Computed values

[DD-RSH-CAM] ZnSnP2 (zinc tin diphosphide) [P-4m2], P = 4 GPa: calculated band gap = 1.40 eV; vs observed: ZnSnP2 (chalcopyrite, I-42d) at ambient pressure: band gap 1.45 eV
[hybrid DFT (HSE06)] Au1 F1 Ra1 Se1 [P4/nmm], (110) in-plane biaxial strain of -0.5%: calculated smallest direct gap = 1.074 eV, energy relative to the unstrained cell = 0.195 meV/atom, mean in-plane stress, positive in tension = -0.264 GPa
[MACE-MPA-0 (machine-learned potential)] Bi1 P1 Zn1 [I212121]: shear modulus (Hill average) = 18.64 GPa, Young's modulus (Hill average) = 48.20 GPa, Poisson's ratio (Hill average) = 0.293, longitudinal speed of sound in a polycrystal = 3.060 km/s, transverse speed of sound in a polycrystal = 1.656 km/s, elastic Debye temperature = 188.5 K
[MACE-MPA-0 (machine-learned potential)] F6 Mo1 Sr1 [I4/m], -1% axial strain in the [110] direction: lowest optical phonon at the zone centre (negative if imaginary) = 16.60 cm⁻¹
[r2SCAN+D3(BJ)-ATM] HfSiO4 (hafnium(IV) silicate) [I41/amd]: formation energy = -3.48 eV per atom; vs observed: formation enthalpy -2050 kJ/mol (powder, 298 K, drop solution calorimetry)
[DFT (r2SCAN)] In5 Mg2 O2 Y1 [I4/mmm]: formation energy = -0.57 eV per atom
[hybrid DFT (HSE06)] SrSnS3 [R-3c], on the lattice of BaSnS3 (remark: without LO-TO splitting): highest zone-center phonon = 327 cm⁻¹
[r2SCAN+D4] Mg2C [Fm-3m], +2.25% biaxial strain in the (110) plane: volume = 13.7 Å³ per atom
[hybrid DFT (HSE06)] Au1 La1 O2 [R-3m]: calculated smallest direct gap = 3.874 eV
[DFT (r2SCAN)] Ca1 Ge1 Pt2 Si1 [I4mm]: resistivity times mean free path, ρλ (along c) = 15.19 10⁻¹⁶ Ω m²
[WC] La1 Sc1 Zn2 [P4/mmm]: resistivity times mean free path, ρλ (in the basal plane) = 10.18 10⁻¹⁶ Ω m², resistivity times mean free path, ρλ (along c) = 20.13 10⁻¹⁶ Ω m²
[GFN1-xTB (tight binding)] α-dibismuth tritelluride, uniaxially strained by +3% along [11-20], zero transverse strain: energy relative to the unstrained cell = 6.720 meV/atom, uniaxial stress, positive in tension = 2.166 GPa
[DFT (PBEsol)] Ac1 Cs1 F4 [P4/mmm], uniaxially strained by +3% along [001], zero transverse strain: energy relative to the unstrained cell = 3.463 meV/atom, uniaxial stress, positive in tension = 2.196 GPa
[r2SCAN+D4] ordered Mg0.2Cd0.8O [I-4], -2.25% axial strain in the [001] direction: volume = 15.1 Å³ per atom
[HSEsol+SOC] C1 Ge1 Pb2 [P3m1]: volume = 23.6 Å³ per atom
[DFT (r2SCAN)] ordered TiIn0.2Al0.8 [P4/mmm]: formation energy = -0.41 eV per atom